DFT results

TiSiN2O [Cc], -1.2% biaxial strain in the (001) plane | HSE06+D3(BJ) | calculated Eg (direct): 3.897 eV
MnFe2Ni9 [Cmmm], +1.5% biaxial strain in the (100) plane | DFT (PBEsol) | cell volume per atom: 10.9 Å³ per atom
Pd4HfSi [Pmmn] | MACE-MPA-0 (machine-learned potential) | min. optical phonon freq. at Γ (imag. as negative): -111.3 cm⁻¹
SnGe3Si2N8 [Pm], biaxial ε∥ = +0.5%, (001) plane | DFT-LDA | lattice constant a: 7.891 Å | length of lattice vector b: 3.073 Å | cell parameter along the c axis: 8.005 Å | mass per unit volume: 4.954 g cm⁻³ | ⟨dNN⟩: 1.790 Å | shortest Si–neighbor distance in the first coordination shell: 1.734 Å
Ge3SiO8 [P2/m] | HSE06@PBE | calculated energy gap: 4.24 eV
silver mercury iodide (Ag2HgI4) [I-4], biaxial ε∥ = +2.4%, (001) plane | HSE06@PBE | calculated energy gap: 2.16 eV [experiment: Ag2HgI4 (I-4): band gap 2.45 eV (nanostructure, diffuse reflectance)]
V3GeTe5Se [Fmm2], applied [010]–[001] shear of +1.5% | DFT (PBE) | ⟨dNN⟩: 2.717 Å | shortest Ge–neighbor distance in the first coordination shell: 2.739 Å | longest Ge bond length in the first coordination shell: 3.030 Å
Sr3SiSe [P3m1] | DFT (PBE) | average electron effective mass: 0.20 m₀